Computed values

Within DFT (r2SCAN), Zr2Ti2Ru3N7 [#160] (biaxially strained by -1.5% in the (0001) plane) is found to have a lattice constant a of 3.139 Å, a lattice constant c of 50.31 Å, a density of 7.884 g/cm³, a mean distance to the nearest neighbour of 2.100 Å, a shortest distance from Ti to its first shell of neighbours of 2.008 Å and a longest distance from Ti to its first shell of neighbours of 2.282 Å.
Pu2O3 [P-3m1] (+1.2% uniaxial strain along [11-20]) was studied in DFT (PBEsol), where its lattice constant a equals 3.718 Å, its lattice constant c equals 5.811 Å, its density equals 12.68 g/cm³, its mean distance to the nearest neighbour equals 2.313 Å, its shortest distance from O to its first shell of neighbours equals 2.255 Å and its longest distance from O to its first shell of neighbours equals 2.588 Å. Experiment gives unstrained Pu2O3 (β, hexagonal, P-3m1) a = 3.841, c = 5.958 Å and a density of 11.47 g/cm³.
Within hybrid DFT (HSE06), Sn2BiScSe2S3 [#8] is found to have a lattice constant a of 12.94 Å, a lattice constant b of 5.724 Å, a lattice constant c of 9.247 Å, a density of 5.083 g/cm³, a mean distance to the nearest neighbour of 2.621 Å and a β of the conventional cell of 134.7 °.
VS [Pnma] (-0.8% uniaxial strain along [100]) was studied in DFT (r2SCAN), where its lattice constant a equals 5.801 Å, its lattice constant b equals 3.220 Å, its lattice constant c equals 5.780 Å, its density equals 5.106 g/cm³, its mean distance to the nearest neighbour equals 2.319 Å and its shortest distance from V to its first shell of neighbours equals 2.319 Å. When VS (Pnma) is measured, a = 5.854, b = 3.31, c = 5.825 Å (diffraction, on the paper's own axes). When unstrained VS (hexagonal, P63/mmc) is measured, the density is 4.89 g/cm³ (theoretical density).
Ga2B3N5 [#8] (biaxially strained by -0.75% in the (010) plane) was studied in hybrid DFT (HSE06), where its lattice constant a equals 9.087 Å, its lattice constant b equals 2.775 Å, its lattice constant c equals 6.872 Å, its density equals 5.234 g/cm³, its mean distance to the nearest neighbour equals 1.625 Å and its shortest distance from N to its first shell of neighbours equals 1.529 Å.
Within DFT (r2SCAN), BaCuAg2In [#107] (+3% [001] uniaxial strain) is found to have a lattice constant a of 4.894 Å, a lattice constant c of 10.23 Å, a density of 7.202 g/cm³, a mean distance to the nearest neighbour of 2.828 Å, a shortest distance from Cu to its first shell of neighbours of 2.658 Å and a longest distance from Cu to its first shell of neighbours of 2.671 Å.
vanadium phosphide [#109] was studied in DFT (r2SCAN), where its lattice constant a equals 3.155 Å, its lattice constant c equals 10.60 Å, its density equals 5.160 g/cm³ and its mean distance to the nearest neighbour equals 2.376 Å. Experimentally, VP (NiAs type, P63/mmc) has a density of 4.7 g/cm³ (298 K).
Within DFT (PBEsol), Fe3Co4Ni5 [#25] (biaxially strained by +1.5% in the (001) plane) is found to have a lattice constant a of 3.537 Å, a lattice constant b of 3.537 Å, a lattice constant c of 10.25 Å, a density of 9.024 g/cm³, a mean distance to the nearest neighbour of 2.447 Å and a shortest distance from Fe to its first shell of neighbours of 2.436 Å.
Within DFT (PBEsol), Mn2FeCoC4 [#82] is found to have a lattice constant a of 4.232 Å, a lattice constant c of 8.461 Å, a density of 5.975 g/cm³, a mean distance to the nearest neighbour of 1.825 Å, a shortest distance from Fe to its first shell of neighbours of 1.818 Å and a longest distance from Fe to its first shell of neighbours of 1.818 Å.
C2HCl5 [Pnma] (+2.4% uniaxial strain along [001]) was studied in r2SCAN+D3(BJ), where its lattice constant a equals 10.24 Å, its lattice constant b equals 10.53 Å, its lattice constant c equals 6.337 Å, its density equals 1.966 g/cm³, its mean distance to the nearest neighbour equals 1.573 Å and its shortest distance from Cl to its first shell of neighbours equals 1.767 Å.
VHf2SeS5 [#8] (pressure: 1 GPa) was studied in rVV10, where its lattice constant a equals 6.188 Å, its lattice constant b equals 10.68 Å, its lattice constant c equals 5.761 Å, its density equals 5.644 g/cm³, its mean distance to the nearest neighbour equals 2.466 Å and its shortest distance from V to its first shell of neighbours equals 2.419 Å.
In4NPAs2 [P3m1] was studied in DFT (r2SCAN), where its lattice constant a equals 4.088 Å, its lattice constant c equals 13.47 Å, its density equals 5.572 g/cm³, its mean distance to the nearest neighbour equals 2.439 Å, its shortest distance from P to its first shell of neighbours equals 2.526 Å and its longest distance from P to its first shell of neighbours equals 2.554 Å.
Within DFT (r2SCAN), BaPbAu2As2 [P-3m1] (+1.6% biaxial strain in the (11-20) plane) is found to have a lattice constant a of 4.529 Å, a lattice constant c of 8.906 Å, a density of 9.460 g/cm³, a mean distance to the nearest neighbour of 2.845 Å, a shortest distance from Au to its first shell of neighbours of 2.603 Å and a longest distance from Au to its first shell of neighbours of 2.612 Å.
K2N2F [#12] was studied in DFT (r2SCAN), where its lattice constant a equals 6.936 Å, its lattice constant c equals 7.544 Å, its density equals 2.275 g/cm³, its mean distance to the nearest neighbour equals 2.069 Å and its β of the conventional cell equals 112.6 °.
Within hybrid DFT (HSE06), Ca3Sc3Si2TaO14 [P321] is found to have a lattice constant a of 8.189 Å, a lattice constant c of 5.189 Å, a density of 3.947 g/cm³ and a mean distance to the nearest neighbour of 1.880 Å.
Within DFT (r2SCAN), FeCoNi2B4 [Pm] (+1.5% uniaxial strain along [100]) is found to have a lattice constant a of 3.949 Å, a lattice constant b of 2.976 Å, a lattice constant c of 5.298 Å, a density of 7.346 g/cm³, a mean distance to the nearest neighbour of 1.950 Å and a shortest distance from Co to its first shell of neighbours of 2.100 Å.
Within DFT (r2SCAN), Cd5S3SeTe [#160] is found to have a lattice constant a of 3.968 Å, a lattice constant c of 49.16 Å, a density of 6.426 g/cm³, a mean distance to the nearest neighbour of 2.788 Å, a shortest distance from Cd to its first shell of neighbours of 2.744 Å and a longest distance from Cd to its first shell of neighbours of 2.996 Å.
Ti4N3 [#139] was studied in DFT (r2SCAN), where its lattice constant a equals 4.215 Å, its lattice constant c equals 8.513 Å, its density equals 5.128 g/cm³, its mean distance to the nearest neighbour equals 2.064 Å, its shortest distance from N to its first shell of neighbours equals 2.004 Å and its longest distance from N to its first shell of neighbours equals 2.128 Å.
In3AlGaP2As3 [#6] (-2.4% [001] uniaxial strain) was studied in hybrid DFT (HSE06), where its lattice constant a equals 7.177 Å, its lattice constant b equals 4.164 Å, its lattice constant c equals 16.70 Å, its density equals 4.884 g/cm³, its mean distance to the nearest neighbour equals 2.481 Å and its shortest distance from Al to its first shell of neighbours equals 2.418 Å.
Within DFT (r2SCAN), NbVReMoB4 [Amm2] (+1% biaxial strain in the (100) plane) is found to have a lattice constant a of 12.18 Å, a lattice constant b of 3.183 Å, a lattice constant c of 8.487 Å, a density of 9.471 g/cm³, a mean distance to the nearest neighbour of 2.055 Å and a shortest distance from Re to its first shell of neighbours of 2.284 Å.
Fr3RbCu4 [Pmmm] (+1% biaxial strain in the (001) plane) was studied in DFT (r2SCAN), where its lattice constant a equals 4.353 Å, its lattice constant b equals 6.162 Å, its lattice constant c equals 12.11 Å, its density equals 5.158 g/cm³, its mean distance to the nearest neighbour equals 3.684 Å and its shortest distance from Cu to its first shell of neighbours equals 3.615 Å.
Within DFT (r2SCAN), Sr2Ca2AsBiO [#107] (biaxially strained by -3% in the (110) plane) is found to have a lattice constant a of 4.683 Å, a lattice constant c of 16.35 Å, a density of 5.150 g/cm³, a mean distance to the nearest neighbour of 2.709 Å, a shortest distance from Sr to its first shell of neighbours of 2.554 Å and a longest distance from Sr to its first shell of neighbours of 3.444 Å.
Within DFT (r2SCAN), Mg3Nb2O8 [C2/m] (-2% uniaxial strain along [100]) is found to have a lattice constant a of 10.26 Å, a lattice constant b of 6.109 Å, a lattice constant c of 5.173 Å, a density of 4.231 g/cm³, a mean distance to the nearest neighbour of 1.902 Å and a shortest distance from Mg to its first shell of neighbours of 2.060 Å.
Ti3Co3NiPtAl2 [Cm] (-3.6% uniaxial strain along [010]) was studied in DFT (r2SCAN), where its lattice constant a equals 13.04 Å, its lattice constant b equals 4.043 Å, its lattice constant c equals 5.232 Å, its density equals 7.943 g/cm³, its mean distance to the nearest neighbour equals 2.497 Å and its shortest distance from Pt to its first shell of neighbours equals 2.564 Å.